DFT results

We ran PET-MAD-S 1.6 (machine-learned potential) on NaPoS2 [I41/amd, tetragonal] and found that its single-crystal elastic constant C44 is 14.54 GPa, its maximum phonon frequency at Γ (simulation cell) is 266.4 1/cm, its Poisson's ratio νH in the Hill approximation is 0.295, its longitudinal acoustic velocity (polycrystalline average) is 3.946 km s⁻¹, its transverse elastic wave velocity in the polycrystal is 2.128 km s⁻¹ and its θD from the mean sound velocity is 245.3 K.
We ran MACE-MPA-0 (machine-learned potential) on Ni3Pd3Sn2 [Pmm2, orthorhombic] (1 + 1 superlattice) and found that its polycrystalline shear modulus in the Voigt-Reuss-Hill approximation is 44.83 GPa, its Hill Young's modulus EH is 122.0 GPa, its maximum phonon frequency at Γ (simulation cell) is 208.7 1/cm, its Poisson's ratio νH in the Hill approximation is 0.360, its longitudinal acoustic velocity (polycrystalline average) is 4.474 km s⁻¹ and its transverse elastic wave velocity in the polycrystal is 2.090 km s⁻¹.
We ran LDA on TiMoS2Te2 [P3m1, trigonal] and found that its V/N is 20.9 Å^3/atom.
When ZrO2 [P42/nmc] is calculated with r2SCAN, the V/N is 11.3 Å^3/atom. As measured, it has a volume of 11.16 Å³/atom (diffraction).
We ran HSE06 on CsKCAs2 [C2/m, monoclinic] (2 + 2 superlattice) and found that its formation energy from the elements is -0.01 eV per atom.
When Mg3ZnSe2S2 [Cmm2, orthorhombic] (1 + 1 superlattice) is calculated with mBJ, the strong-absorption edge at α = 10 × 10⁴ cm⁻¹ is 4.798 eV, the optical reflectance for 589 nm light is 12.21 %, the refractive index n (λ = 589 nm) is 2.074, the extinction coefficient κ (λ = 589 nm) is 0.000, the refractive index n (λ = 193 nm) is 2.846 and the extinction coefficient κ (λ = 193 nm) is 1.157.
We ran PET-MAD-S 1.6 (machine-learned potential) on Cd3Zn3S2Te4 [Pm, monoclinic] and found that its formation energy from the elements is -0.64 eV per atom.
We ran SevenNet-0 (machine-learned potential) on Ti4Zn2ON [Amm2, orthorhombic] (1 + 1 superlattice) and found that its polycrystalline shear modulus in the Voigt-Reuss-Hill approximation is 60.45 GPa, its Hill Young's modulus EH is 159.9 GPa, its maximum phonon frequency at Γ (simulation cell) is 514.5 1/cm, its Poisson's ratio νH in the Hill approximation is 0.323, its longitudinal acoustic velocity (polycrystalline average) is 6.320 km s⁻¹ and its transverse elastic wave velocity in the polycrystal is 3.234 km s⁻¹.